Within r²SCAN, rhombohedral GeSn₆C (space group R3m) is found to have a DOS within ~0.2 eV of E_F of 0.286 states/eV per atom.
Within r²SCAN, orthorhombic W₃Nb₃Pt₂ (space group Pmm2) is found to have a Debye characteristic temperature from elastic data of 339.7 K.
tetragonal ordered Pd₂CuIn₀.₅Ga₀.₅ (space group I4/mmm) was studied in r²SCAN (remark: doubtful: two programs disagree under PBEsol), where its real refractive index (193 nm) equals 1.440.
CsCoS2 (space group Immm) was studied in TASK, where its DOS within ~0.2 eV of E_F equals 0.230 states/eV per atom, its spin polarisation of the electronic states near the Fermi level equals 29.91 % and its highest spin moment of any atom equals 2.627 μB.
trigonal V₂MoSe₄Te₂ (space group P3m1) was studied in PET-OMat-S (machine-learned potential) (remark: doubtful: it includes the strain energy of another functional's geometry), where its formation enthalpy equals -0.55 eV/atom.
Within rVV10, rhombohedral iron(III) bromide (FeBr₃) (space group R3̄) is found to have a highest spin moment of any atom of 3.659 μB. In the lab, it shows an ordered moment of 4.9 μB (single crystal, for Fe, 4.8 K, single-crystal neutron diffraction).
Within SevenNet-0+D3(BJ) (machine-learned potential), monoclinic NaSnPO₅ (space group C2/c) (remark: without LO-TO splitting) is found to have an ω_max(Γ) of 1009 cm^-1.
monoclinic C₄H₆ (space group C2/m) was studied in HSE06+D3(BJ) (remark: doubtful: it includes the strain energy of another functional's geometry), where its formation enthalpy equals 0.04 eV/atom.
MnPb3S2Te2 (space group R-3m) was studied in r²SCAN, where its volume per atom equals 27.9 A^3/atom.
Within DFT-LDA, hexagonal Ni₃GeSe₂ (space group P6₃/mmc) (remark: doubtful: it includes the strain energy of another functional's geometry) is found to have a formation enthalpy of -0.19 eV/atom.
orthorhombic ordered PbSn₂Zn₀.₅Cd₀.₅Te₄ (space group Fmmm) was studied in r²SCAN, where its formation enthalpy equals -0.32 eV/atom.
tetragonal Ti₂WP₂ (space group P4/mbm) (at the lattice parameters of Ti₂WB₂) was studied in WC, where its DOS within ~0.2 eV of E_F equals 0.537 states/eV per atom.